First-principles data

In experiments on unstrained SrTiO3 (Pm-3m), the volume is 11.91 Å³/atom (diffraction). At the r2SCAN level, cubic perovskite SrTiO3 (+1% [001] uniaxial strain) shows a V/N of 12 Å3/atom.

Experimentally, unstrained Pd2Si (P-62m) has a volume of 13.94 Å³/atom (diffraction). According to MACE-MPA-0 (machine-learned potential), Pd2Si in P-62m (-2% (0001) biaxial strain) has a V/N of 14 Å3/atom.